DFT results

B2 ZrRu [Pm-3m, no. 221], at 3 GPa by GGA-PBEsol => volume 16.6 Å³ per atom; vs measured: ZrRu (Pm-3m) at ambient pressure: volume = 17.16 Å³/atom (diffraction)
In7P5As2 [R3m, no. 160], +0.5% biaxial strain in the (0001) plane by GGA-PBE => volume 27.5 Å³ per atom
lithium metagermanate (Li2GeO3) [Cmc21, no. 36] by GGA-PBEsol => volume 10.6 Å³ per atom; vs measured: volume = 10.66 Å³/atom (diffraction)
GeSi2N4 [Pm], -1% biaxial strain in the (001) plane by PET-OMat-S (machine-learned potential) => volume 11.1 Å³ per atom
LiGaSn2O6 [R3, no. 146] by GGA-PBE => volume 11.4 Å³ per atom
rock-salt scandium nitride [Fm-3m, no. 225], -2% biaxial strain in the (001) plane by PET-OMat-S (machine-learned potential) => volume 11.2 Å³ per atom; vs measured: unstrained ScN (Fm-3m): volume = 10.94 Å³/atom (diffraction)
Pt2Pd2GeSi [Cm, no. 8], +1.2% uniaxial strain along [010] by PET-MAD-S 1.6 (machine-learned potential) => volume 15.9 Å³ per atom
AgTe [Pnma] by GGA-PBE => volume 27.3 Å³ per atom; vs measured: volume = 25.74 Å³/atom (diffraction)